Simulation summary

We ran PBE+D3(BJ) on a freestanding sheet of Sn₄TeS₃Se₄ [P3m1] (2 layers) and found that its E_vac − E_VBM is 5.83 eV.
When the (11-20) surface of PbSnSTe [R3m] (8.8 Å film) is calculated with PBE0@PBE, the E_vac − E_VBM is 5.20 eV.
When the (11-20) surface of CaZn2Sb2 [P-3m1] (8.8 Å film) is calculated with PBEsol, the E_vac − E_VBM is 4.02 eV.
We ran PBE on the (1 1 0) half-Heusler BiPtLu surface (9.4 Å film) and found that its E_vac − E_VBM is 3.73 eV.
We ran HSE06@PBE on the (112̄0) surface plane of indium gallium aluminum phosphide InGaAlP₃ [P3m1] (4.0 Å film) and found that its E_vac − E_VBM is 6.14 eV.
When a freestanding sheet of ε-indium(II) selenide [P6̄m2] (3 layers) is calculated with PBE+D3(BJ), the E_vac − E_VBM is 5.48 eV.
We ran PBE+D3(BJ) on the (1 0 0) Ga₂PAs surface [Pmn2₁] (5.9 Å film) and found that its E_vac − E_VBM is 5.40 eV.
When the (11-20) surface of Sn3Si [R3m] (4.5 Å film, hydrogen-capped) is calculated with PBE, the E_vac − E_VBM is 4.99 eV.
We ran HSE06@PBE on a freestanding sheet of Ga₂TeSe [Cm] (1 layer) (remark: doubtful) and found that its E_vac − E_VBM is 5.71 eV.
We ran PBE+D3(BJ) on the (11-20) surface of In2PAs [R3m] (4.3 Å film) and found that its E_vac − E_VBM is 5.09 eV.
We ran LAK on the (010) surface of CsHClF [Ima2] (3.4 Å film) and found that its E_vac − E_VBM is 6.95 eV.
We ran PBE+D3(BJ) on a freestanding sheet of Ga₂SeS [P3̄m1] (1 layer) (remark: doubtful) and found that its E_vac − E_VBM is 6.15 eV.
Experimentally, AlAs (F-43m) has an ionisation energy of 6 eV. We ran SCAN on the (1 1 0) zinc-blende aluminium arsenide surface (6.1 Å film) and found that its E_vac − E_VBM is 5.59 eV.
We ran LDA on a sheet of WMoS4 and found that its E_vac − E_VBM is 6.07 eV.
When the (112̄0) surface plane of scandium copper aluminum oxide ScCu₂AlO₄ [P3̄m1] (6.0 Å film) is calculated with AM05, the E_vac − E_VBM is 4.31 eV.
We ran HSE06@PBE on the (112̄0) surface plane of yttrium silver selenide YAgSe₂ [P3m1] (6.2 Å film) and found that its E_vac − E_VBM is 5.56 eV.
When a freestanding sheet of MoWS₃Se [Pm] (2 layers) is calculated with LDA (remark: doubtful), the E_vac − E_VBM is 5.86 eV.
In experiments on the (001) surface of TiO2 (P42/mnm), the ionisation energy is 7.36 eV (single crystal, (001) face, photoelectron spectroscopy). When the (0 0 1) rutile titanium(IV) oxide surface [P4₂/mnm] (5.9 Å film) is calculated with PBE, the E_vac − E_VBM is 6.89 eV.
We ran PBEsol on the (1 1 0) surface plane of thortveitite (scandium pyrosilicate) [C2/m] (10.1 Å film) and found that its E_vac − E_VBM is 7.24 eV.
We ran HSE06@PBE on a slab cut parallel to the (110) plane of aluminum monophosphide (AlP) (about 10 Å thick, with As for the outermost P) and found that its E_vac − E_VBM is 5.91 eV.
We ran HSE06@PBE on a freestanding sheet of gold thallium iodide AuTlI₄ [P2₁/c] (1 layer) and found that its E_vac − E_VBM is 6.45 eV.
In the lab, SiO2 (amorphous) shows an ionisation energy of 9.4 eV. When the (0001) surface plane of low quartz (silicon(IV) oxide) (9.1 Å film) is calculated with PW91, the E_vac − E_VBM is 8.40 eV.
We ran PBE on the (112̄0) surface plane of gallium aluminum antimonide Ga₂Al₃Sb₅ [R3m] (8.8 Å film) and found that its E_vac − E_VBM is 4.72 eV.
We ran HSE06 on the (112̄0) 3R-copper indium oxide surface (6.7 Å film) and found that its E_vac − E_VBM is 5.40 eV.